{"compound": "RbBeP", "space_group": "No. 12", "method": "r2SCAN+rVV10 shifted to the HSE06 gap", "refractive index (589 nm, 31° from c)": 2.16, "589 nm refractive index along an indicatrix axis inclined at 47° to a": 2.59, "b-axis refractive index at 589 nm": 2.78}
{"compound": "Ba2LaAg5S6", "space_group": "C2/m", "method": "r2SCAN", "C46 [GPa]": 1.4}
{"compound": "FeNiRhCu", "space_group": "No. 216", "method": "r2SCAN", "remark": "metallic, and in good metals electrons carry most of the heat", "ratio of bulk modulus to shear modulus": 2.97, "longitudinal speed of sound [km s⁻¹]": 5.56, "v_t [km s⁻¹]": 2.68, "mean sound velocity v_m [km s⁻¹]": 3.01, "Θ_D [K]": 390, "minimal lattice thermal conductivity (k_min) [W/(m·K)]": 1.1}
{"compound": "Ge(SO₄)₂", "space_group": "No. 146", "method": "r2SCAN", "bulk modulus B_0 [GPa]": 66}
{"compound": "BaMgRhIn₂", "space_group": "No. 123", "method": "r2SCAN", "color coordinate L*": 75, "redness (a*)": -1, "b*": -6, "chroma (C*_ab)": 6}
{"compound": "Rb2ZnPd2O6", "space_group": "C2/m", "method": "r2SCAN", "hull distance [meV atom⁻¹]": 0.0, "cohesive energy of the solid [eV atom⁻¹]": 3.66, "D_calc [g/cm^3]": 5.69}
{"compound": "NaB₁₂CP", "space_group": "No. 46", "method": "HSE06", "calculated band gap [eV]": 3.40}
{"compound": "Ta₉W", "space_group": "No. 11", "method": "r2SCAN", "average QTAIM atomic volume of Ta [Å^3]": 17.6, "average QTAIM atomic volume of W [Å^3]": 20.0}
{"compound": "C₅H₇NO₅S", "space_group": "No. 14", "method": "r2SCAN+rVV10", "energy separation between the two highest valence bands [eV]": 0.00}
{"compound": "AgPaV₂O₈", "space_group": "No. 164", "method": "r2SCAN", "hull distance [meV atom⁻¹]": 41, "cohesive energy of the solid [eV atom⁻¹]": 6.03, "D_calc [g/cm^3]": 4.92, "formation energy with SOC [eV atom⁻¹]": -2.594}
{"compound": "C₁₁H₉F₂N₃O", "space_group": "No. 2", "method": "HSE06", "calculated band gap [eV]": 4.47}
{"compound": "Mg₃Mn₄O₇", "space_group": "No. 71", "method": "r2SCAN+U", "largest sphere-integrated spin magnetic moment [μ_B]": 4.21}
{"compound": "ordered ZnIn₀.₅Al₀.₅", "space_group": "No. 166", "method": "r2SCAN", "ε_2^inter(3 eV)": 9.0, "ε_2^inter(5 eV)": 1.3}
{"compound": "Li₄AmSb₂", "space_group": "No. 166", "method": "r2SCAN", "Am 6d partial density of states at the Fermi level per eV per Am atom": 0.20, "Am 5f partial density of states at the Fermi level per eV per Am atom": 0.38, "Sb 5s partial density of states at the Fermi level per eV per Sb atom": 0.002, "Sb 5p partial density of states at the Fermi level per eV per Sb atom": 0.067}
{"compound": "C₁₀H₂₀N₂NiS₄", "space_group": "No. 14", "method": "r2SCAN+rVV10", "magnitude of C_Q(Ni) [MHz]": 64.2, "highest nuclear quadrupole resonance frequency of nickel [MHz]": 32.2}
{"compound": "Na₂BaOsO₅", "space_group": "No. 71", "method": "r2SCAN", "hull distance [meV atom⁻¹]": 57, "cohesive energy of the solid [eV atom⁻¹]": 4.83, "D_calc [g/cm^3]": 6.07, "formation energy with SOC [eV atom⁻¹]": -1.887}
{"compound": "Mg₂MnAl₃", "space_group": "No. 63", "method": "r2SCAN", "volume per atom [Å³ per atom]": 17.2}
{"compound": "Bi3Te4O10Cl5", "space_group": "C2/m", "method": "r2SCAN+rVV10", "volume per atom [Å³ per atom]": 18.4, "experiment": "volume = 18.85 Å³/atom (298 K, diffraction)"}
{"compound": "BaCaMnS₃", "space_group": "No. 62", "method": "r2SCAN", "energy offset ΔE to the next same-spin valence band [eV]": 0.00}
{"compound": "Sc12Ni6Si", "space_group": "Im-3", "method": "r2SCAN", "shortest Ni–Ni distance [angstrom]": 2.37, "shortest Sc–Ni distance [angstrom]": 2.43, "shortest Sc–Si distance [angstrom]": 3.13}
{"compound": "Ag2I2Cl5", "space_group": "C2/m", "method": "r2SCAN+rVV10", "EFG V_zz (Ag) [×10²¹ V/m²]": 2.20, "quadrupole asymmetry parameter for silver": 0.54, "EFG V_zz (I) [×10²¹ V/m²]": 155, "quadrupole asymmetry parameter for iodine": 0.37, "magnitude of C_Q(I) [MHz]": 2584, "highest nuclear quadrupole resonance frequency of iodine [MHz]": 756}
{"compound": "Na4Rh3IrS8", "space_group": "R-3m", "method": "r2SCAN", "energy separation between the two highest valence bands [eV]": 0.12}
{"compound": "RhPd₂Ga₈", "space_group": "No. 12", "method": "r2SCAN", "Rh 4d electron count per atom (filled states)": 8.4, "band center ε_4d − E_F of occupied Rh states [eV]": -3.12, "Pd 4d electron count per atom (filled states)": 9.2, "band center ε_4d − E_F of occupied Pd states [eV]": -3.80, "Ga 4s electron count per atom (filled states)": 1.1, "band center ε_4s − E_F of occupied Ga states [eV]": -6.55}
{"compound": "CeTcPO", "space_group": "No. 129", "method": "HSE06", "calculated band gap [eV]": 0.00}